DFT results

[r2SCAN+DMFT at 600 K, paramagnetic] wolframite-type MoMnO4 in P2/c: largest single-axis instantaneous local moment from dynamical mean-field theory = 4.78 Bohr magnetons, maximum persistent local magnetic moment along one axis in the paramagnetic state (DMFT) = 4.75 Bohr magnetons, paramagnetic DFT+DMFT gap = 1.71 eV
[PBEsol+DMFT at 600 K, paramagnetic] GdCrB4 in Pbam: largest single-axis instantaneous local moment from dynamical mean-field theory = 1.99 Bohr magnetons, maximum persistent local magnetic moment along one axis in the paramagnetic state (DMFT) = 0.43 Bohr magnetons, paramagnetic DFT+DMFT gap = 0.0 eV
[r2SCAN+DMFT at 600 K, paramagnetic] Cr3Mg2LuS8 in R-3m: largest single-axis instantaneous local moment from dynamical mean-field theory = 3.28 Bohr magnetons, maximum persistent local magnetic moment along one axis in the paramagnetic state (DMFT) = 3.09 Bohr magnetons, paramagnetic DFT+DMFT gap = 1.52 eV
[r2SCAN+DMFT at 600 K, paramagnetic] V4CaO9 in P4/n: largest single-axis instantaneous local moment from dynamical mean-field theory = 1.58 Bohr magnetons, maximum persistent local magnetic moment along one axis in the paramagnetic state (DMFT) = 1.01 Bohr magnetons, paramagnetic DFT+DMFT gap = 1.6 eV
[PBEsol+DMFT at 600 K, paramagnetic] ordered K1.5Na0.5FeO4 in P-3m1: largest single-axis instantaneous local moment from dynamical mean-field theory = 2.23 Bohr magnetons, maximum persistent local magnetic moment along one axis in the paramagnetic state (DMFT) = 1.63 Bohr magnetons, paramagnetic DFT+DMFT gap = 0.9 eV
[r2SCAN+DMFT at 600 K, paramagnetic] NbCrCa2O6 in P2_1/c: largest single-axis instantaneous local moment from dynamical mean-field theory = 3.02 Bohr magnetons, maximum persistent local magnetic moment along one axis in the paramagnetic state (DMFT) = 2.88 Bohr magnetons, paramagnetic DFT+DMFT gap = 2.84 eV
[r2SCAN+DMFT at 600 K, paramagnetic] RuCaO4 in Pbcn: largest single-axis instantaneous local moment from dynamical mean-field theory = 1.95 Bohr magnetons, maximum persistent local magnetic moment along one axis in the paramagnetic state (DMFT) = 1.26 Bohr magnetons, paramagnetic DFT+DMFT gap = 0.0 eV
[r2SCAN+DMFT at 600 K, paramagnetic] AgK2F4 in Cmce: largest single-axis instantaneous local moment from dynamical mean-field theory = 0.95 Bohr magnetons, maximum persistent local magnetic moment along one axis in the paramagnetic state (DMFT) = 0.90 Bohr magnetons, paramagnetic DFT+DMFT gap = 3.8 eV
[r2SCAN+DMFT at 600 K, paramagnetic] NiZnLa2O6 in R-3: largest single-axis instantaneous local moment from dynamical mean-field theory = 1.17 Bohr magnetons, maximum persistent local magnetic moment along one axis in the paramagnetic state (DMFT) = 0.00 Bohr magnetons, paramagnetic DFT+DMFT gap = 1.47 eV
[PBEsol+DMFT at 600 K, paramagnetic] SrMnO3 in Pm-3m: largest single-axis instantaneous local moment from dynamical mean-field theory = 3.12 Bohr magnetons, maximum persistent local magnetic moment along one axis in the paramagnetic state (DMFT) = 2.92 Bohr magnetons, paramagnetic DFT+DMFT gap = 1.44 eV; vs experiment: SrMnO3 (4H hexagonal perovskite, P63/mmc): band gap 2.5 eV (film, UV-Vis transmission)
[PBEsol+DMFT at 600 K, paramagnetic] V2LiO5 in Pmn2_1: largest single-axis instantaneous local moment from dynamical mean-field theory = 1.62 Bohr magnetons, maximum persistent local magnetic moment along one axis in the paramagnetic state (DMFT) = 0.96 Bohr magnetons, paramagnetic DFT+DMFT gap = 0.79 eV
[r2SCAN+DMFT at 600 K, paramagnetic] MoO5P in Cc: largest single-axis instantaneous local moment from dynamical mean-field theory = 1.65 Bohr magnetons, maximum persistent local magnetic moment along one axis in the paramagnetic state (DMFT) = 0.93 Bohr magnetons, paramagnetic DFT+DMFT gap = 1.2 eV
[r2SCAN+DMFT at 600 K, paramagnetic] NiSeO4 in Cmcm: largest single-axis instantaneous local moment from dynamical mean-field theory = 1.91 Bohr magnetons, maximum persistent local magnetic moment along one axis in the paramagnetic state (DMFT) = 1.88 Bohr magnetons, paramagnetic DFT+DMFT gap = 4.5 eV
[r2SCAN+DMFT at 600 K, paramagnetic] CoCu2SiO5 in C2/m: largest single-axis instantaneous local moment from dynamical mean-field theory = 2.90 Bohr magnetons, maximum persistent local magnetic moment along one axis in the paramagnetic state (DMFT) = 2.88 Bohr magnetons, paramagnetic DFT+DMFT gap = 3.38 eV
[r2SCAN+DMFT at 600 K, paramagnetic] Gd3MoO7 in P212121: largest single-axis instantaneous local moment from dynamical mean-field theory = 1.62 Bohr magnetons, maximum persistent local magnetic moment along one axis in the paramagnetic state (DMFT) = 0.85 Bohr magnetons
[PBEsol+DMFT at 600 K, paramagnetic] CaCrF5 in C2/c: largest single-axis instantaneous local moment from dynamical mean-field theory = 3.01 Bohr magnetons, maximum persistent local magnetic moment along one axis in the paramagnetic state (DMFT) = 2.93 Bohr magnetons, paramagnetic DFT+DMFT gap = 4.1 eV